First-principles data

Task: estimate the HSE06+D3(BJ) result for Zr2GeAsTe2 (#115).
Answer: cell volume per atom 20.6 Å³ per atom

Q: What does LAK give for Ti4Pt4Sn3Si (#215) (remark: doubtful: it includes the strain energy of another functional's geometry)?
A: The enthalpy of mixing ΔH_mix from the F-43m end members TiPtSn and TiPtSi is 19.47 meV atom⁻¹.

Task: estimate the DFT (PBEsol) result for BaSc2Zn2 (#65).
Answer: frequency of the lowest Γ-point optical mode (negative values denote imaginary frequencies) -40.69 cm^-1

Q: What does AM05 give for Si (Cmmm)?
A: The density of states within about 0.4 eV of the Fermi energy is 0.364 states/eV per atom.

Task: estimate the EAM (force field) result for PdAu7 (#225).
Answer: frequency of the lowest Γ-point optical mode (negative values denote imaginary frequencies) 51.71 cm^-1

Q: What does DFT (PBEsol) give for Hf4PdGa (#97)?
A: The electrical resistivity at 300 K is 94.3 μΩ·cm.

Task: estimate the DFT-LDA result for In3AlAs4 (#121).
Answer: cell volume per atom 25.9 Å³ per atom

Task: estimate the HSE12 result for In3AlN3P (#156).
Answer: density of states within about 0.2 eV of the Fermi energy 0.064 states/eV per atom

Q: What does DFT-LDA give for K3TlF4 (#221)?
A: The effective mass of electrons is 0.63 mₑ.

Q: What does MACE-MPA-0 (machine-learned potential) give for BaZnGe3 (I4mm)?
A: The cell volume per atom is 23.3 Å³ per atom.

Q: What does r²SCAN+SOC give for Ti3HfZn4 (P4/mmm)?
A: The computed band gap Eg is 0.00 eV.

Task: estimate the PET-OMat-S (machine-learned potential) result for SrZnWO5 (#15).
Answer: frequency of the lowest Γ-point optical mode (negative values denote imaginary frequencies) 62.25 cm^-1

Task: estimate the HISS result for NbIr (P2/m).
Answer: cell volume per atom 15.6 Å³ per atom
When NbIr (P4/mmm) is measured, the volume is 15.65 Å³/atom (diffraction).

Q: What does DFT (PBEsol) give for titanite-type CaGe2O5 (#15) (ε_[010] = -3%, uniaxial) (remark: without LO-TO splitting)?
A: The ω_max(Γ) is 854 cm^-1.

Q: What does DFT (PBEsol) give for SrCO3 (#160) (remark: without LO-TO splitting)?
A: The ω_max(Γ) is 1426 cm^-1.
Measurements on SrCO3 (Pnma) find a highest zone-centre phonon of 1546 cm⁻¹ (298 K, Raman spectroscopy).

Task: estimate the hybrid DFT (HSE06) result for TaPd2Al (P4/mmm).
Answer: computed band gap Eg 0.00 eV

Task: estimate the DFT (PBEsol) result for InBr2I (#194) (remark: without LO-TO splitting).
Answer: ω_max(Γ) 200 cm^-1

Task: estimate the DFT (PBEsol) result for MgZnO2 (#160) ((0001) biaxial strain, ε = +1%).
Answer: computed lowest direct band-gap energy E_dir 1.578 eV
In the lab, MgZnO2 (alloy, P63mc) shows a band gap of 4.5 eV (film).

Q: What does DFT (PBEsol) give for YAuAgMg (#216)?
A: The C44 is 22.78 GPa, the direction-averaged Drude plasma frequency is 5.681 eV, the ⟨ρλ⟩ (orientational average) is 10.40 10⁻¹⁶ Ω m², the Hill-averaged Poisson ratio is 0.387, the longitudinal sound velocity vl (polycrystalline) is 3.621 km s⁻¹ and the polycrystalline shear wave velocity is 1.556 km s⁻¹.

Q: What does DFT (PBEsol) give for ZnRuAs (#189)?
A: The cell volume per atom is 14.6 Å³ per atom.

Task: estimate the DFT (r2SCAN) result for Ta2W2S7Se (P3m1).
Answer: computed band gap Eg 0.00 eV

Task: estimate the r²SCAN+rVV10 result for RuNiAgAl2 (#107) ((001) biaxial strain, ε = +2.25%).
Answer: cell volume per atom 13.8 Å³ per atom

Q: What does DFT (PBEsol) give for Ti4W (#166)?
A: The ΔEf is 0.03 eV atom⁻¹.

Task: estimate the DFT (r2SCAN) result for Zn5SSe4 (R3m) (-2.4% biaxial strain in the (11-20) plane).
Answer: E(ε) − E(0) 10.32 meV atom⁻¹ and mean in-plane stress (negative in compression) -3.155 GPa

Q: What does hybrid DFT (HSE06) give for VCo (#221)?
A: The cell volume per atom is 12.3 Å³ per atom.

Q: What does DFT (PBEsol) give for GaAl5P5As (Cm) (remark: without LO-TO splitting)?
A: The ω_max(Γ) is 440 cm^-1.

Q: What does PBEsol0 give for Ba2HfS2Se2 (#139)?
A: The computed lowest direct band-gap energy E_dir is 2.007 eV.

Q: What does optPBE-vdW give for Hg3Se2Te (#156)?
A: The ΔEf is -0.09 eV atom⁻¹.

Task: estimate the HISS result for BaGa (#166) (uniaxial strain ∥ [11-20]: +3%, transverse dimensions constant).
Answer: computed band gap Eg 0.00 eV

Q: What does DFT (PBEsol) give for Pt2Zn2Ge (P-3m1)?
A: The density of states within about 0.2 eV of the Fermi energy is 0.354 states/eV per atom, the direction-averaged Drude plasma frequency is 6.197 eV, the ħω_p,ab is 6.795 eV, the unscreened plasma frequency along c is 4.780 eV, the ⟨ρλ⟩ (orientational average) is 10.75 10⁻¹⁶ Ω m² and the resistivity–mean free path product in the basal plane is 9.403 10⁻¹⁶ Ω m².

Q: What does PET-OMAD-S (machine-learned potential) give for GaAl3As4 (#121) (remark: without LO-TO splitting)?
A: The ω_max(Γ) is 362 cm^-1.

Task: estimate the r²SCAN+rVV10 result for Ti2SSeTe2 (#156) ((0001) biaxial strain, ε = -3.6%).
Answer: lattice parameter along the a axis 3.486 Å, lattice constant c 13.11 Å, volumetric mass density 5.561 g/cc, mean nearest-neighbour (NN) spacing 2.551 Å, smallest first-neighbour distance of sulfur 2.385 Å and first-shell S bond distance (max.) 2.385 Å